Formula & Symmetry & System & Theory & Remark & Result & lab value \\
\hline
Ni2NbSn & Fm-3m, #225 & - & AM05 & - & lattice constant a 6.111 Å & a = 6.16 Å (experimental value quoted from Boff 1996) \\
AsI3 & R-3, #148 & - & DFT (PBE) & it relaxed far from the starting structure & heat of formation -0.2 eV/atom & formation enthalpy = -13.6 kcal/mol, or -0.147 eV/atom (298 K) \\
L12 Pd3Sn & - & - & r2SCAN0 & - & lattice constant a 3.978 Å & a = 3.968 Å (297 K, X-ray diffraction) \\
hexagonal Pd2Si & - & - & r2SCAN0 & - & magnetic moment 0.0 Bohr magnetons per atom & - \\
orthorhombic SrPbO3 & Pnma, #62 & on the r2SCAN structure & GLLB-SC & - & calculated band gap 1.5 eV & band gap = 1.76 eV (optical) \\
hcp Re & P63/mmc, #194 & - & r2SCANh & - & Debye temperature θ_D 411 K & Debye temperature = 430 K (compiled low-temperature limit) \\
cubic Hf3N4 & I-43d & - & SCAN & - & heat of formation -1.7 eV/atom & - \\
Na2SrGeS4 & R3c, #161 & on the r2SCAN structure & r2SCANh & - & calculated minimum direct band gap 3.82 eV & band gap = 3.8 eV (powder, optical absorption edge) \\
C15 GdRh2 & - & - & r2SCAN meta-GGA & - & V/N 18 Å3/atom & - \\
VMoO5 & P4/n, #85 & on the r2SCAN+U+rVV10 structure & G0W0@r2SCAN & - & calculated minimum direct band gap 2.32 eV & optical gap = 0.9 eV (direct allowed plot, lower of two edges, photoacoustic spectroscopy) \\
W & Im-3m & - & DFT-LDA & - & longitudinal wave velocity v_l 5.28 km/s; speed of sound (shear) 2.85 km/s; Debye temperature θ_D 380 K & longitudinal speed of sound = 5.2 km/s (298 K), transverse speed of sound = 2.88 km/s, Debye temperature = 400 K (compiled low-temperature limit) \\
Ba5In4Te4S7 & Imm2, #44 & on the r2SCAN+rVV10 structure & G0W0@r2SCAN & - & calculated band gap 2.6 eV & band gap = 2.13 eV (optical absorption edge) \\
NaAlGe & P4/nmm, #129 & - & DFT (PBE) & - & longitudinal wave velocity v_l 4.53 km/s; speed of sound (shear) 2.57 km/s; Debye temperature θ_D 304 K & - \\
pyrite-type PtSb2 & - & - & HSE06 hybrid DFT & - & Debye temperature θ_D 308 K & Debye temperature = 330 K (pyrite, single crystal, 0 K, calorimetric, approximate) \\
Cs2Hg6S7 & P42nm & on the r2SCAN+rVV10 structure & G0W0@r2SCAN, plus r2SCAN's shift by spin-orbit coupling & - & calculated band gap 1.7 eV & band gap = 1.63 eV (tetragonal) \\
BaSn5 & P6/mmm & - & HSE06 hybrid DFT & - & Debye temperature θ_D 173 K & Debye temperature = 182.5 K (hexagonal, AlB2-derived variant, single crystal, calorimetric, relaxation heat capacity) \\
Pb2Nb2O3(SeO3)4 & C2/c, #15 & - & r2SCAN+rVV10 & - & cohesive energy per atom 4.80 eV/atom & - \\
zabuyelite (Li2CO3) & C2/c & - & DFT (PBE) & - & heat of formation -1.9 eV/atom & formation enthalpy = -1200 kJ/mol (thermochemical compilation) \\
rock-salt SrSe & Fm-3m & on the r2SCAN+rVV10 structure & PBE0 & - & calculated band gap 3.7 eV & band gap = 3.81 eV (NaCl structure, 2 K, indirect, X-Gamma) \\
Lu5Si3 & P63/mcm, #193 & - & r2SCAN meta-GGA & - & heat of formation -0.8 eV/atom & - \\
Cu2SnS3 & Cc, #9 & - & r2SCAN meta-GGA & - & V/N 20 Å3/atom & volume = 20.11 Å³/atom (diffraction) \\
YAG (Y3Al5O12) & Ia-3d, #230 & - & DFT (PBE) & - & V/N 11 Å3/atom & volume = 10.80 Å³/atom (293 K, diffraction) \\
hexagonal NbSi2 & - & - & r2SCANh & - & magnetic moment 0.0 Bohr magnetons per atom & - \\
orthorhombic LaInO3 & Pnma, #62 & - & DFT (PBE) & - & heat of formation -2.5 eV/atom & - \\